First-principles data

W3MoS8 [Pm, #6], 2D sheet, 2 layers thick by rev-vdW-DF2 => calculated band gap 1.34 eV [observed: Mo0.25W0.75S2 (alloy, P63/mmc): optical gap 1.9 eV (1 layer, reflectance contrast at room temperature)]
La6Pd13Zn4 [Im-3m, #229], In_{Pd} defect (6-fold site), 1 in every 26 substituted by PBEsol => substitution energy 1.68 eV
TaIrCoAl [R3m], neutral Co-on-Ir antisite, 32-atom cell, from the pure elements by rev-vdW-DF2 (remark: doubtful: it includes the strain energy of another functional's geometry) => defect formation energy 0.57 eV
KIBr2 [R-3m] by PBEsol+D3(BJ) => calculated widest gap near the Fermi level 1.678 eV, calculated gap between filled and empty levels 1.678 eV